Calculated properties

formula & space group & system & method & remark & result & observed \\
\hline
InRbPo & P2$_1$/m & - & r2SCAN & - & electronic density of states near the Fermi level (within about 0.4 eV) 0.079 states/eV per atom & - \\
LiVSi2O6 & C2/c & - & HISS & - & maximum spin magnetic moment on a single atom 1.656 Bohr magnetons & - \\
B20 MnGe & - & - & PET-OMat-S (machine-learned potential) & - & cell volume per atom 14 Å^3/atom & - \\
Ti$_3$C$_2$O & C2/m & Ti-site vanadium (site 1 of 2), 1-in-18 replacement & PET-MAD-S 1.6 (machine-learned potential) & - & substitutional energy 1.3 eV & - \\
MnVNbSe$_4$ & P1 & Se-site Te (Te$_{\mathrm{Se}}$) (next to 1 Mn, 1 Nb and 2 V), 1-in-16 replacement & PBEsol & - & substitutional energy 1.0 eV & - \\
InGa4AlSb6 & P2 & neutral In interstitial, 24-atom cell, from the pure elements & PBEsol & doubtful & formation energy E$_f$ 1.7 eV & - \\
Zn$_2$BaSb$_2$(100) & P4/nmm & film thickness 12.6 Å & LDA & doubtful & electronic density of states near the Fermi level (within about 0.2 eV) 0.383 states/eV per atom & - \\
Ga$_2$PtIrBa & P4/nmm & neutral Pt-on-Ir antisite (Pt$_{\mathrm{Ir}}$), simulation box of 30 atoms & r2SCAN & - & average outward displacement of the defect's nearest neighbors 0.046 angstrom; largest displacement magnitude among host-lattice atoms 0.046 angstrom & - \\
Al$_4$Se$_3$STe$_2$ & Cm & - & MS0 & - & average electron effective mass 0.44 m_e & - \\
GaIn$_2$P$_2$As & Cm & neutral In vacancy (V$_{\mathrm{In}}$) (site 1 of 4), simulation box of 36 atoms & HSE06 & doubtful: the moment doesn't fit the electron count, so bands are partly filled on this k-mesh & theoretical maximum gap around the Fermi energy 0.541 eV; theoretical electronic gap between occupied and empty levels 0.000 eV; net magnetic moment of the simulation cell (spin only) 1.75 Bohr magnetons; maximum spin magnetic moment on a single atom 0.458 Bohr magnetons & - \\
LiBaBiCl6 & P312 & - & SevenNet-l3i5 (machine-learned potential) & - & enthalpy of formation -1.7 eV atom⁻¹ & - \\
Al$_5$Pd$_4$Co(110) & P4/mmm & film thickness 8.5 Å & PBEsol & - & surface energy per unit area 1.5 J m⁻² & - \\
CdAg$_2$SiS$_4$ & Pmn2$_1$ & Cd-site Nb (Nb$_{\mathrm{Cd}}$), 1-in-4 replacement & r2SCAN+D3(BJ) & doubtful: it includes the strain energy of another functional's geometry & substitutional energy 1.8 eV & - \\
Lu$_2$Si$_2$O$_7$ & P2$_1$/m & neutral O vacancy (V$_{\mathrm{O}}$) (site 1 of 5), simulation box of 44 atoms & HISS & - & theoretical maximum gap around the Fermi energy 5.279 eV; theoretical electronic gap between occupied and empty levels 5.279 eV & undoped Lu2Si2O7 (C2/m): optical gap = 7.15 eV (10 K, exciton peak in synchrotron VUV luminescence excitation) \\
Cu2SnS2Se & Cmc21 & (110) surface, 17.3 Å film & WC & doubtful: it includes the strain energy of another functional's geometry & surface energy per unit area 0.5 J m⁻² & - \\
Al$_3$CoMn$_2$ & P4/mmm & neutral Co vacancy (V$_{\mathrm{Co}}$), relative to the pure elements, supercell of 24 atoms & vdW-DF2 & doubtful: it includes the strain energy of another functional's geometry & formation energy E$_f$ 1.0 eV & - \\
Ga$_2$ZnCu$_9$ & P4/mmm & neutral Zn-on-Cu antisite (Zn$_{\mathrm{Cu}}$) (site 1 of 4), simulation box of 48 atoms & r2SCAN+rVV10 & - & electronic density of states near the Fermi level (within about 0.4 eV) 0.274 states/eV per atom & - \\
Y2RuCo & P4/mmm & Mn substituting for Co, 1 in 8 & PBEsol & - & electronic density of states near the Fermi level (within about 0.4 eV) 0.746 states/eV per atom; spin polarisation near the Fermi level -6.58 %; net magnetic moment of the simulation cell (spin only) 3.486 Bohr magnetons; maximum spin magnetic moment on a single atom 3.607 Bohr magnetons & - \\
InSbO$_3$ & R3m & - & r2SCAN & - & theoretical maximum gap around the Fermi energy 3.439 eV; theoretical electronic gap between occupied and empty levels 3.439 eV & - \\
Ti$_3$C$_2$Si & P6$_3$/mmc & Ti-site Hf (Hf$_{\mathrm{Ti}}$) (3-fold site), 1-in-24 replacement & r2SCAN+SOC & doubtful: it includes the strain energy of another functional's geometry & substitutional energy 0.2 eV & - \\
Zr$_4$N$_3$(100) & I4/mmm & film thickness 11.4 Å & HSEsol & - & electronic density of states near the Fermi level (within about 0.2 eV) 0.365 states/eV per atom & - \\
ZnCaOS(11-20) & P6$_3$mc & film thickness 3.7 Å & LDA & - & valence band maximum below the vacuum level 5.7 eV & - \\
Sn$_2$Ag$_2$Ba(100) & I4/mmm & film thickness 4.8 Å & r2SCAN & - & electronic density of states near the Fermi level (within about 0.2 eV) 0.816 states/eV per atom & - \\
Mo$_3$NbSe$_4$Te$_4$ & P3m1 & Mo-site Cr (Cr$_{\mathrm{Mo}}$) (next to 6 Se), 1-in-9 replacement & HSE06 & doubtful: it includes the strain energy of another functional's geometry & substitutional energy 0.9 eV & - \\